Simulation summary

NiPdSi<sub>2</sub> (space group Pmc2<sub>1</sub>), +3% isotropic strain within the (100) plane
functional: MACE-MPA-0 (machine-learned potential)
volume: 14 Å³ per atom

Au<sub>3</sub>PdTh<sub>2</sub> (space group P-6m2)
functional: MACE-MPA-0 (machine-learned potential)
remark: without LO-TO splitting
highest phonon wavenumber at q = 0 (without LO–TO splitting): 138 cm^-1

CoFe<sub>2</sub>Si (space group P4/mmm)
functional: revTPSS
D(E) averaged from about 0.2 eV below to about 0.2 eV above E<sub>F</sub>: 0.741 states/eV per atom
Fermi velocity averaged over the Fermi surface: 2.244 10⁵ m/s
near-E<sub>F</sub> spin polarization: -60.76 %
largest local spin magnetic moment μ<sub>spin</sub>: 2.259 Bohr magnetons

ScInN2 (space group R-3m), -3% uniaxial strain along [0001]
functional: r2SCAN meta-GGA
calculated direct band gap: 3.066 eV

ordered Mg<sub>0.5</sub>Cd<sub>0.5</sub>Te (space group I-42d)
functional: GGA-PBEsol
formation energy per atom: -0.6 eV atom⁻¹

W4Mo3 (space group C2/m)
functional: PET-OMat-S (machine-learned potential)
formation energy per atom: 0.0 eV atom⁻¹

GaCoRe<sub>2</sub> (space group Fm-3m)
functional: r2SCAN meta-GGA
magnetic moment: 0.4 μ_B/atom

AlBaSiH (space group P3m1)
functional: vdW-DF-cx
Voigt–Reuss–Hill shear modulus: 40.79 GPa
modulus of elasticity (Hill average): 96.77 GPa
elastic tensor component C<sub>11</sub>: 132.8 GPa
elastic tensor component C<sub>12</sub>: 31.21 GPa
elastic tensor component C<sub>13</sub>: 25.16 GPa

SnAuIn<sub>3</sub> (space group Cm), ε_[010] = -1%, uniaxial
functional: GGA-PBE
volume: 26 Å³ per atom

hexagonal strontium hafnium ruthenium silicide (SrHfRu6Si4) (space group P6/mmm, no. 191)
functional: SevenNet-0 (machine-learned potential)
volume: 16 Å³ per atom

ordered CdSe<sub>0.5</sub>Te<sub>0.5</sub> (space group P3m1), -1.5% isotropic strain within the (0001) plane
functional: GGA-PBE
ΔE vs. the undeformed cell: 3.563 meV atom⁻¹
half-trace of the in-plane stress tensor (compression negative): -1.104 GPa

Fe<sub>2</sub>BiScO<sub>6</sub> (space group P4/mmm)
functional: r2SCAN meta-GGA
D(E) averaged from about 0.2 eV below to about 0.2 eV above E<sub>F</sub>: 0.476 states/eV per atom
near-E<sub>F</sub> spin polarization: -56.59 %
largest local spin magnetic moment μ<sub>spin</sub>: 2.955 Bohr magnetons

NiYSi<sub>3</sub> (space group Cmmm)
functional: PET-OMat-S (machine-learned potential)
volume: 16 Å³ per atom
experiment: NiYSi3 (Amm2): volume = 16.59 Å³/atom (diffraction)

Mo (space group Fm-3m)
functional: GGA-PBEsol
remark: doubtful: the cell is unstable against strain in DFT
elastic tensor component C<sub>11</sub>: 123.2 GPa
elastic tensor component C<sub>12</sub>: 320.3 GPa
elastic tensor component C<sub>44</sub>: -7.03 GPa

B<sub>2</sub>SbP (space group P-4m2)
functional: GGA-PBE
elastic tensor component C<sub>33</sub>: 250.4 GPa
elastic tensor component C<sub>44</sub>: 127.8 GPa
VRH Poisson's ratio: 0.148
H<sub>V</sub> (empirical estimate): 16.99 GPa
polycrystalline longitudinal elastic wave velocity v<sub>l</sub>: 7.471 km/s
polycrystalline shear wave velocity: 4.803 km/s

ordered CdS<sub>0.4</sub>Se<sub>0.4</sub>Te<sub>0.2</sub> (space group R3m)
functional: DFT-LDA
formation energy per atom: -0.5 eV atom⁻¹